Calculated properties

Q: What does PBEsol give for monoclinic ordered In₀.₇₅Al₀.₂₅Sb₀.₆₂₅As₀.₃₇₅ (Cm, No. 8) (remark: without LO-TO splitting)?
A: The highest optical phonon frequency at Γ is 329 1/cm.

Task: estimate the r2SCAN result for rock-salt SrO (Fm-3m) (remark: without LO-TO splitting).
Answer: highest optical phonon frequency at Γ 217 1/cm
As measured, SrO (Fm-3m) has a highest zone-centre phonon of 224 cm⁻¹.